Formula  Space group  Case  experiment  Theory  Calculated Eg [eV]
Ni6AuCu2Sn3  Immm  -2% biaxial strain in the (100) plane  -  PBEsol  0.0
Sn2GeSi7  Cm, #8  (010) in-plane biaxial strain of +1%  -  HSE06@PBE  0.8
W2MoO6  -  sheet  -  PBEsol  1.2
W2Mo2STe7  Pm, #6  -  -  r²SCAN  0.8
tetragonal PbTiO3  P4mm  on the lattice of BaTiO3  -  PBE  1.8
Ag2PNS4  Cm, #8  (001) in-plane biaxial strain of +1.6%  -  LDA  0.0
SnZn3Se3Te  Pm  -  -  rVV10  0.7
manganese telluride  -  freestanding sheet  -  PBEsol  0.0
alpha-cristobalite GeO2  P41212  -2.4% biaxial strain in the (001) plane  unstrained GeO2 (rutile, P42/mnm): band gap 4.68 eV  HSE06  5.0
MgZn5S6  Cm, #8  +3% [001] uniaxial strain  -  HSE06@PBE  3.2
NbWTa2S3Te3Se2  P3m1  -  -  rVV10  0.0
ZrGeO4  P21  -  -  r2SCANh  4.8
VZr2N3  I4/mmm  on the lattice of HfZr2N3  -  WC  0.0
wurtzite boron nitride  -  -  BN (hexagonal, P63/mmc): band gap 6.4 eV (approximate)  GW (G₀W₀@PBE)  6.7
Pt7NiGe2Si6  Pm  +0.8% uniaxial strain along [100]  -  PBE  0.0
cesium auride  Pm-3m, #221  -0.75% [111] uniaxial strain  unstrained CsAu (Pm-3m): band gap 2.5 eV  LDA  0.6